Computed values

| compound | space group | case | experimental value | functional | average volume per atom [Å3/atom] |
|---|---|---|---|---|---|
| In-Mn-Al-Sn compound InMn₂AlSn₂ | P4mm | spins ferromagnetic | - | LDA | 18 |
| hafnium tantalum vanadium carbide (Hf₂Ta₃V₂C₇) | R3m | +1.2% biaxial strain in the (0001) plane | - | MACE-MPA-0 (machine-learned potential) | 11 |
| NiAs-type PtBi | P63/mmc | - | volume 22.13 Å³/atom (diffraction) | PBE | 24 |
| NiAs-type MoN | P6₃/mmc | - | MoN (P63mc): volume 10.01 Å³/atom (diffraction) | PET-MAD-S 1.6 (machine-learned potential) | 10 |